Crystal  Space group  Functional  Magnetic moment per atom [μ_B/atom]  experiment
Mg11Hg4In3  Fm-3m  DFT (r2SCAN)  0.00  -
CsHTe·H₂O  Cm  DFT (r2SCAN)  0.00  -
Ag₂CuAsS₄  Pmn2₁  DFT (r2SCAN)  0.00  -
Pt₃CuAl₈  P4/mmm  DFT (r2SCAN)  0.00  -
Ca₂CrSbO₆  P2₁/c  r²SCAN+U  0.30  saturation moment per atom = 0.236 μB (powder, 5 K, magnetometry)
Ca₃PbS₄  Cmmm  hybrid DFT (HSE06)  0.00  -
LiScIrAl  F4̄3m  DFT (r2SCAN)  0.00  -
CaPI  P21/m  rev-vdW-DF2  0.00  -
ScPtH₃  Cmcm  DFT (r2SCAN)  0.00  -
Fr₂NaAlI₆  Fm3̄m  r²SCAN+rVV10  0.00  -
SrMg₃Tl  I4mm  DFT (r2SCAN)  0.00  -
ordered BiI₀.₅Br₀.₅  C2/m  rev-vdW-DF2  0.00  -
RbAu3Te2  P-3m1  DFT (r2SCAN)  0.00  -
PtTl₂  I4/mcm  DFT (r2SCAN)  0.00  -
AuCu3-type YPt₃  -  r²SCAN+rVV10  0.00  -
Sr₂GaNbO₆  R3̄  r²SCAN+rVV10  0.00  -
Li₃Ge  Fm3̄m  DFT (PBEsol)  0.00  -
Cs₂Ag₃I₇  Pm  r²SCAN+rVV10  0.00  -
NaPdTl2  P4/mmm  DFT (r2SCAN)  0.00  -
ThBi  Pm-3m  DFT (r2SCAN)  0.39  -
NaCd(SCN)₃  P6₃/m  DFT (r2SCAN)  0.00  -
GdCo₄B₄  P4₂/nmc  DFT (r2SCAN)  1.07  -
Th2Tc3Ga  R-3m  DFT (PBEsol)  0.00  -
NaNbN₂  Pnma  r²SCAN+rVV10  0.00  -